Calculated properties

Crystal  Symmetry  Case  Theory  Remark  Result  experiment
Nb$_{2}$Ta$_{2}$TiN$_{5}$  I4/mmm, tetragonal  neutral vacancy on the Ta sublattice (V$_\text{Ta}$), 50 atoms per supercell  PBEsol  -  density of states within about 0.4 eV of the Fermi level 0.391 states/eV per atom  -
simple cubic Ge  -  -  BLYP  -  density of states within about 0.4 eV of the Fermi level 0.455 states/eV per atom  -
NiPd$_{5}$Te$_{6}$  P-3m1, trigonal  Bi substitutional on Te (Bi$_\text{Te}$) (site 2 of 3), 5.56% Bi doping  PBE  -  density of states within about 0.4 eV of the Fermi level 0.559 states/eV per atom  -
Ba5Al5Pb  P-6m2  -  MS2  -  density of states within about 0.4 eV of the Fermi level 0.422 states/eV per atom  -
beta-Nb$_{2}$N  P-31m, trigonal  neutral vacancy on the Nb sublattice (V$_\text{Nb}$), 27 atoms per supercell  LDA  -  density of states within about 0.4 eV of the Fermi level 0.427 states/eV per atom  -
Si$_{9}$C  R3m, rhombohedral  -  LDA  -  density of states within about 0.4 eV of the Fermi level 0.083 states/eV per atom  -
GaAuTe$_{2}$  P3m1, trigonal  -  PBE  -  density of states within about 0.4 eV of the Fermi level 0.317 states/eV per atom  -
Ti$_{2}$ZrHfSi$_{4}$  Pm, monoclinic  As substitutional on Si (As$_\text{Si}$) (site 3 of 4), 25% As doping  PBE  -  density of states within about 0.4 eV of the Fermi level 0.475 states/eV per atom  -
La4Se3S  Pm-3m  Cl substituting for S, 1 in 4  PBE  -  density of states within about 0.4 eV of the Fermi level 0.635 states/eV per atom  -
SnSi$_{3}$C$_{2}$Ge$_{2}$  R3m, rhombohedral  -  PBE+D3  -  density of states within about 0.4 eV of the Fermi level 0.135 states/eV per atom  -
Au$_{2}$La  Imma, orthorhombic  -  revPBE  -  density of states within about 0.4 eV of the Fermi level 0.724 states/eV per atom  -
CuScSi  P31m, trigonal  neutral Cu antisite on the Sc site (Cu$_\text{Sc}$), 27 atoms per supercell  PBEsol  -  density of states within about 0.4 eV of the Fermi level 0.331 states/eV per atom  -
SnGe$_{5}$Si$_{2}$  P3m1, trigonal  -  PBE  -  density of states within about 0.4 eV of the Fermi level 0.067 states/eV per atom  -
Ni  -  -  WC  -  density of states within about 0.4 eV of the Fermi level 1.500 states/eV per atom; spin polarisation near the Fermi level -65.34 %; largest spin moment on one atom 0.670 μB  ordered moment 0.6 μB (for Ni, reduced to saturation at 0 K)
RuNi2Si6  Immm  neutral Ru interstitial, 36-atom cell  r²SCAN  -  density of states within about 0.4 eV of the Fermi level 0.214 states/eV per atom  -
SrSnP  P4/nmm  neutral P vacancy, 24-atom cell  PBEsol  -  density of states within about 0.4 eV of the Fermi level 0.256 states/eV per atom  -
Al$_{5}$AgTa$_{2}$  P4/mmm, tetragonal  neutral vacancy on the Al sublattice (V$_\text{Al}$) (next to 8 Al and 4 Ta), 32 atoms per supercell  r²SCAN  -  density of states within about 0.4 eV of the Fermi level 0.664 states/eV per atom  -
TaNbSSe3  P3m1  -  vdW-DF-cx  doubtful  density of states within about 0.4 eV of the Fermi level 0.673 states/eV per atom  -
Ni$_{3}$PtSi$_{4}$  Amm2, orthorhombic  neutral vacancy on the Ni sublattice (V$_\text{Ni}$) (11-fold site), 32 atoms per supercell  r²SCAN  -  density of states within about 0.4 eV of the Fermi level 0.275 states/eV per atom  -
Fe3Ni5  P2/m  -  LDA  doubtful  density of states within about 0.4 eV of the Fermi level 1.258 states/eV per atom  -
GaAl3As4  C2/m  Se substituting for As (next to 3 Al and 3 Ga), under -1.2% of biaxial strain in the (11-20) plane, 25% Se  PBEsol  -  density of states within about 0.4 eV of the Fermi level 0.186 states/eV per atom  -
W3TiSi2C6  P31m  -  LDA  -  density of states within about 0.4 eV of the Fermi level 0.441 states/eV per atom  -
PtZn2  Fm-3m  -  AM05  -  density of states within about 0.4 eV of the Fermi level 0.314 states/eV per atom  -
Fe$_{2}$Lu  Fd-3m, cubic  Ta substitutional on Lu (Ta$_\text{Lu}$), 12.5% Ta doping  PBEsol  -  density of states within about 0.4 eV of the Fermi level 0.883 states/eV per atom; spin polarisation near the Fermi level -1.91 %; net spin moment of the cell 23.35 μB; largest spin moment on one atom 1.723 μB  -
YTi2Ga4  I4/mmm  Si substituting for Ga, 25% Si  r²SCAN  -  density of states within about 0.4 eV of the Fermi level 0.630 states/eV per atom  -
CrCo3S4Br4  -  sheet  PBE  -  density of states within about 0.4 eV of the Fermi level 0.297 states/eV per atom; spin polarisation near the Fermi level 10.96 %; largest spin moment on one atom 2.559 μB; energy of mixing from CrSBr and CoSBr as such sheets 26.05 meV/atom  -
B2 AuZn  Pm-3m  -  rSCAN  -  density of states within about 0.4 eV of the Fermi level 0.220 states/eV per atom  -
α-AgF2  Pbca  -  PBE+D3(BJ)  -  density of states within about 0.4 eV of the Fermi level 0.534 states/eV per atom  -
RuOCl$_{2}$  -  Fe substitutional on Ru (Fe$_\text{Ru}$) in a sheet, with 11.1% iron and -1% equibiaxial strain in the sheet plane  LDA+U  doubtful  density of states within about 0.4 eV of the Fermi level 0.283 states/eV per atom; spin polarisation near the Fermi level 4.84 %  -
Pt$_{2}$Co$_{5}$Fe$_{3}$  P4/mmm, tetragonal  Ga substitutional on Fe (Ga$_\text{Fe}$) (site 1 of 2), 8.33% Ga doping  PBE  -  density of states within about 0.4 eV of the Fermi level 0.848 states/eV per atom; spin polarisation near the Fermi level -53.71 %; net spin moment of the cell 67.68 μB; largest spin moment on one atom 2.788 μB  -
C54 TiSi2  Fddd  Sc substituting for Ti, under -3% of biaxial strain in the (010) plane, 1 in 12  PBE  -  density of states within about 0.4 eV of the Fermi level 0.367 states/eV per atom  -
1T-TiSe$_{2}$  -  -3.6% biaxial strain in the (0001) plane  LDA  -  density of states within about 0.4 eV of the Fermi level 0.367 states/eV per atom  -